Computed values

At the r2SCAN+rVV10 level, Sc2TeSe2 (Fddd) shows a mass per unit volume of 4.81 g/cc, a formation energy with respect to competing phases of 16 meV atom⁻¹ and an atomisation energy per atom of 5.05 eV atom⁻¹.
According to diffusion Monte Carlo on cohesion (with LDA's fixed nodes, against r2SCAN+rVV10), (C4H4N2)(C2I2) (P-1) has a cohesive energy correction ΔE_coh from diffusion quantum Monte Carlo of -0.03 eV atom⁻¹.
At the diffusion Monte Carlo on cohesion (with LDA's fixed nodes, against r2SCAN) level, Ba3(BO3)2 (R-3c) shows a cohesive energy correction ΔE_coh from diffusion quantum Monte Carlo of -0.11 eV atom⁻¹.
According to r²SCAN, the (101) surface plane of Cu2Au5 (C2/c) has a surface energy per unit area of 1.0 J m-2.
At the rev-vdW-DF2 level, α-GeTe shows a volume of 28 Å³/atom. Experiment gives GeTe (Fm-3m) a volume of 27.27 Å³/atom (diffraction).
According to HSE06, chalcopyrite BeSnAs2 (I-42d) has a computed minimum direct energy gap of 1.51 eV.
According to r2SCAN+U, bonshtedtite (Na3Fe(CO3)(PO4)) has a volume of 12 Å³/atom. Experimentally, it has a volume of 11.69 Å³/atom (diffraction).
According to spin-polarised G0W0 from HSE06 (with PBEsol+U's spin-orbit coupling added), hexagonal FeInO3 has a conduction-band-edge exchange splitting ΔEex (G₀W₀/HSE06 + SOC) of 0.00 eV, an Eg (HSE06+G0W0+SOC) of 3.85 eV and an energy of the lowest unoccupied d state above the CBM (G0W0 on HSE06, with SOC) of 0.00 eV.
At the diffusion Monte Carlo on cohesion (with LDA's fixed nodes) level, Ca3Si2O7 (P21/c) shows an E_coh (DMC) of 6.16 eV atom⁻¹.
At the r²SCAN level, NbVO4 (Pbcn) (remark: the magnetic order is undecided) shows a net magnetization of 0.0 Bohr magnetons per atom.
At the r²SCAN level, the (110) surface plane of NdFe4Al8 (I4/mmm) shows a surface energy per unit area of 1.9 J m-2.
According to r²SCAN, Pt2In3 (P-3m1) has a net magnetization of 0.0 Bohr magnetons per atom.